Computed values

When AuPbSeF (P4/nmm) is calculated with PET-MAD-S 1.6 (machine-learned potential), the formation energy from the elements is -1.04 eV/atom.
We ran MACE-MPA-0 (machine-learned potential) on Hf$_{4}$Se (Pm$\bar{3}$m) and found that its average volume per atom is 23.4 Å³ per atom.
When CsAg$_{2}$PS$_{4}$ (I$\bar{4}$2m) is calculated with HSE06@PBE, the calculated band gap is 2.33 eV.
We ran r2SCAN on InScAl$_{2}$N$_{4}$ (I$\bar{4}$m2) (in the YScAl$_{2}$N$_{4}$ lattice) and found that its conduction-band effective mass is 0.21 m₀.
We ran r²SCANh on Pb3STeSe (C2/m, #12) (+1.2% biaxial strain in the (100) plane) and found that its calculated band gap is 1.00 eV.
When NiCuAl$_{4}$ (P3m1) is calculated with EAM (force field) (remark: doubtful: it relaxed to a cell whose proportions differ from the given one's by over 8%), the K$_{0}$ is 86 GPa.
We ran r2SCAN on GaAlPSb (P3m1) and found that its formation energy from the elements is -0.30 eV/atom.
We ran HSE06 on ordered Au$_{2}$Te$_{0.5}$Se$_{2.5}$ (I4/m) (in the Ag$_{4}$TeSe$_{5}$ lattice) and found that its DOS within ~0.2 eV of E$_{F}$ is 0.369 states/eV per atom.
When CoPtCuAl6 (P4mm) is calculated with TASK, the DOS within ~0.2 eV of E$_{F}$ is 0.414 states/eV per atom.
We ran PBEsol on Fe$_{6}$CoPt$_{2}$Rh (P4mm) and found that its formation energy from the elements is -0.06 eV/atom.
We ran HSE06 on Au$_{8}$Zn$_{2}$Ga (C2/m) and found that its formation energy from the elements is -0.15 eV/atom.
We ran LDA on cubic PuAl$_{3}$ (remark: not the ground state) and found that its total magnetic moment per atom is 1.33 Bohr magnetons per atom.
When VCrNi12In2 (I4/mmm) is calculated with PBEsol, the DOS within ~0.4 eV of E$_{F}$ is 0.850 states/eV per atom, the spin polarization ratio near the Fermi energy is 22.03 % and the largest single-site spin moment (m$_{max}$) is 1.259 μB.
When CsMg3ZnPAs2 (Pmm2) (-1.5% biaxial strain in the (010) plane) is calculated with GAM, the average volume per atom is 26.0 Å³ per atom.
In the lab, C22H18N4O6S2 (P21/c) shows a = 14.149 Å (single crystal, 123 K, single-crystal X-ray diffraction, on the paper's own axes). When C22H18N4O6S2 (P21/c) (+1.5% uniaxial strain along [100]) is calculated with HSE06+D3, the a-axis length is 14.25 angstrom, the lattice parameter b is 5.137 angstrom, the c is 17.13 angstrom, the ρ$_{calc}$ is 1.593 g/cm3, the average distance from each atom to its closest neighbor is 1.199 angstrom and the minimum first-shell distance around O is 1.221 angstrom.
When HfTiNi (Pnma) is calculated with optB88-vdW (remark: doubtful: the average over energy may be far from the value at the Fermi level itself, and can even change the other way), the DOS within ~0.4 eV of E$_{F}$ is 1.021 states/eV per atom.